First-principles data

crystal	space group	system	theory	remark	result	measured
Ga5 In1 N6	Cm	+1% strain applied along the [001] axis	GLLB-SC	-	hole mass (harmonic mean over directions) 0.537 m_e	-
Br1 F6 K2 Pb1	Fm-3m	-	DFT (LDA)	-	formation energy -2.11 eV/atom	-
Sc2 Se2 Te1	R-3m	-	r2SCAN+rVV10	-	volume 26.3 Å³/atom	-
Ba2 La1 Nb1 O6	C2/m	under biaxial strain of -1.5% in the (010) plane	DFT (r2SCAN)	-	energy relative to the unstrained cell 5.771 meV/atom; mean in-plane stress, positive in tension -3.702 GPa	-
Ba1 O7 Ti2 Zr1	Imma	-	B3LYP	-	theoretical band gap 4.25 eV	-
ordered Ge0.5Si2.5N4	I-4	+1.5% strain applied along the [110] axis	HSE06@PBE	-	theoretical band gap 5.16 eV	-
CrB-type CaSi	Cmcm	-	DFT (r2SCAN)	-	lattice constant a 4.549 Å; lattice constant b 10.71 Å; lattice constant c 3.904 Å; density 2.381 g/cm³; mean distance to the nearest neighbour 2.766 Å	a = 4.59, b = 10.795, c = 3.91 Å (diffraction, on the paper's own axes), density 2.32 g/cm³ (orthorhombic)
ordered Mg0.5Hg0.5S	R3m	-2.4% strain applied along the [11-20] axis	DFT (LDA)	-	lattice constant a 4.077 Å; lattice constant c 19.69 Å; density 5.178 g/cm³; mean distance to the nearest neighbour 2.445 Å; shortest distance from S to its first shell of neighbours 2.424 Å; longest distance from S to its first shell of neighbours 2.517 Å	-
cubic InP	F-43m	-	GFN1-xTB (tight binding)	-	bulk modulus 68 GPa	bulk modulus 71.1 GPa (zincblende, single crystal, 300 K, from measured elastic constants, ultrasonic wave velocities)
Mo2 Nb1 W1	Fm-3m	-	DFT (r2SCAN)	doubtful: it includes the strain energy of another functional's geometry	formation energy -0.10 eV/atom	-
Ca2 N2 W1	C2/m	under biaxial strain of -1.5% in the (100) plane	DFT-PBE	-	longest distance from Ca to its first shell of neighbours 2.649 Å; strain normal to the (100) plane 0.553 %	-
inverse perovskite LiSrH3	Pm-3m	-	GW (G₀W₀@PBE)	-	theoretical band gap 3.52 eV	-